First-principles data

[SevenNet-0+D3(BJ) (machine-learned potential)] ordered Mg0.25Zn0.75O (P3m1, #156), (10-10)-plane biaxial strain: -0.5%: V/N = 12.0 Å³/atom
[DFT-r2SCAN] NbTiO4 (Pmma, #51), -2.25% [010] uniaxial strain: V/N = 18.1 Å³/atom
[DFT-PBEsol] FeRuTi2O6 (R3, #146): V/N = 9.6 Å³/atom
[optB88-vdW] 2H-AlAuO2: V/N = 11.4 Å³/atom
[DFT-r2SCAN] NbMoCSi (Pmn21): V/N = 13.2 Å³/atom
[DFT-PBEsol] Hf2AlKO6 (P4/mmm, #123): V/N = 13.0 Å³/atom
[DFT-PBE] GeSi5N8 (Pm), -1% uniaxial strain along [100]: V/N = 10.9 Å³/atom
[SevenNet-l3i5 (machine-learned potential)] ordered Rb0.5K0.5HgF3 (P4/mmm, #123): V/N = 19.5 Å³/atom
[PET-MAD-S 1.6 (machine-learned potential)] zinc gallium selenide (ZnGa2Se4) (Ama2, #40), (001)-plane biaxial strain: -1%: V/N = 24.1 Å³/atom
[DFT-PBE] ordered In0.5Al1.5BN3 (P3m1, #156): V/N = 9.9 Å³/atom
[PET-OMat-S (machine-learned potential)] RuNbS4 (P21/c, #14), P = 5 GPa: V/N = 16.4 Å³/atom
[DFT-PBE] GaNO4 (P3221, #154): V/N = 10.6 Å³/atom
[GFN1-xTB (tight binding)] zinc-blende SiGe (F-43m), +0.75% biaxial strain in the (001) plane: V/N = 23.3 Å³/atom
[MACE-MPA-0 (machine-learned potential)] AuMg5 (R32, #155): V/N = 20.4 Å³/atom
[MACE-MPA-0 (machine-learned potential)] TaTi3Si3Ge (Pmm2), +1.2% biaxial strain in the (001) plane: V/N = 15.4 Å³/atom
[RPBE] Ag2NiPd (Pmmm, #47), (010)-plane biaxial strain: +1.6%: V/N = 16.1 Å³/atom
[DFT-PBEsol] bismuth antimonate (BiSbO4) (Cmmm, #65): V/N = 14.3 Å³/atom [experiment: BiSbO4 (C2/c): volume 12.86 Å³/atom (293 K, diffraction)]
[PBE+D3(BJ)] NiBr2 (R-3m), +0.8% biaxial strain in the (0001) plane: V/N = 23.4 Å³/atom [experiment: unstrained NiBr2 (R-3m): volume 24.21 Å³/atom (diffraction)]
[DFT-PBE] ordered AlAs0.5Sb0.5 (P3m1, #156): V/N = 26.8 Å³/atom
[EAM (force field)] Co2PtNi2 (R3m): V/N = 11.8 Å³/atom
[DFT (LDA)] zinc-blende boron arsenide: V/N = 13.2 Å³/atom [experiment: volume 13.63 Å³/atom (diffraction)]
[DFT-PBE] Fe13Sm3B2 (P6/mmm, #191): V/N = 13.8 Å³/atom
[DFT-PBEsol] Ni3Pd3FeMn (Amm2, #38), (001)-plane biaxial strain: +1.5%: V/N = 12.7 Å³/atom
[PBE+D3(BJ)] Hg2PI (R3m, #160), -2.4% [11-20] uniaxial strain: V/N = 31.5 Å³/atom
[SevenNet-l3i5 (machine-learned potential)] SnNi2Ag (Fm-3m, #225): V/N = 14.9 Å³/atom
[DFT-r2SCAN] In2Sc5YN8 (R3m, #160), +3% [11-20] uniaxial strain: V/N = 12.3 Å³/atom
[PET-OMat-S (machine-learned potential)] NiPdPtFe (Pmmm, #47), (100)-plane biaxial strain: +1.2%: V/N = 13.7 Å³/atom
[PBE+D3(BJ)] MgSnCdO3 (P4mm, #99), P = 4 GPa: V/N = 13.3 Å³/atom
[SevenNet-0 (machine-learned potential)] ordered Hf0.25Zr0.75O2 (I-42m, #121), (001)-plane biaxial strain: -3.6%: V/N = 11.0 Å³/atom
[SevenNet-l3i5 (machine-learned potential)] cubic lanthanum aluminate, -3% [111] uniaxial strain: V/N = 10.9 Å³/atom [experiment: unstrained LaAlO3 (Pm-3m): volume 11.08 Å³/atom (diffraction)]
[DFT-PBE] InAu (Cmmm, #65), P = 1.5 GPa: V/N = 20.9 Å³/atom
[r2SCAN+D3(BJ)] β-PbLi: V/N = 21.5 Å³/atom [experiment: volume 21.84 Å³/atom (diffraction)]